With LDA, we obtain for orthorhombic V$_{15}$Cr in Cmmm a calculated electronic band gap of 0.00 eV.

Calculations on tetragonal BaAgPO$_{4}$ in P$\bar{4}$2c with r2SCAN yield an atomic volume of 19.6 Å³ per atom.

With HSE06, we obtain for triclinic Cu$_{2}$In$_{2}$SSe$_{3}$ in P1 a calculated lowest direct bandgap of 0.873 eV. In the lab, CuInSe1.5S0.5 (alloy, I-42d) shows a band gap of 1.1 eV (film, 295 K, optical transmission).

Calculations on orthorhombic Sc$_{2}$S$_{2}$Se in Immm with LDA (remark: doubtful: it includes the strain energy of another functional's geometry) yield a formation energy from the elements of -1.95 eV/atom.

With r2SCAN, we obtain for tetragonal SrMg$_{2}$AlGe in I4mm a formation energy from the elements of -0.36 eV/atom.

With r2SCAN, we obtain for tetragonal MnCo$_{4}$Pd$_{4}$ in I4/mmm (remark: without LO-TO splitting) an ω$_{max}$(Γ) of 272 cm^-1.

Calculations on monoclinic TaW$_{2}$S$_{6}$ in Cm (-0.8% axial strain in the [010] direction) with LDA yield a DOS within ~0.2 eV of E$_{F}$ of 0.310 states/eV per atom.

Calculations on tetragonal Na$_{2}$HCl in P4/mmm with PBEsol yield a median of the energy distribution of optical transitions of 6.914 eV.

Calculations on hexagonal La$_{2}$Pt$_{8}$NiPd in P6$_{3}$/mmc with MACE-MPA-0 (machine-learned potential) yield a formation energy from the elements of -0.71 eV/atom.

Calculations on tetragonal GeTiO$_{3}$ in P4mm (pressurized to 8 GPa) with HSE06 yield a calculated lowest direct bandgap of 3.805 eV and a direction-averaged hole mass m$_{h}$ (harmonic mean) of 0.540 m0.

With MS1, we obtain for monoclinic Ag$_{2}$Cu$_{3}$CoSn$_{2}$ in Pm (pressurized to 2 GPa) a DOS within ~0.2 eV of E$_{F}$ of 0.465 states/eV per atom.

With TASK, we obtain for monoclinic La$_{2}$Ru$_{2}$CPb$_{2}$ in C2/m a DOS within ~0.2 eV of E$_{F}$ of 0.433 states/eV per atom.

With r2SCAN, we obtain for tetragonal Pt$_{2}$CoAl$_{4}$ in P4/mmm a DOS within ~0.2 eV of E$_{F}$ of 0.264 states/eV per atom, a spin polarization near the Fermi level of 15.74 %, a shear modulus (VRH average) of 71.99 GPa, an E$_{VRH}$ of 188.3 GPa, a C$_{11}$ of 282.7 GPa and a C$_{12}$ of 78.49 GPa.

With r²SCAN+rVV10, we obtain for C6H4BrNO3 in P21/c (at 2 GPa) (remark: doubtful) a direction-averaged hole mass m$_{h}$ (harmonic mean) of 1.041 m0.

With HSE06, we obtain for KSrSb in P63/mmc a calculated lowest direct bandgap of 1.040 eV and a direction-averaged hole mass m$_{h}$ (harmonic mean) of 0.176 m0.

With PET-OMat-S (machine-learned potential), we obtain for triclinic Ag$_{4}$In$_{4}$Se$_{5}$S$_{3}$ in P1 (under biaxial strain of +2% in the (001) plane) an atomic volume of 28.0 Å³ per atom.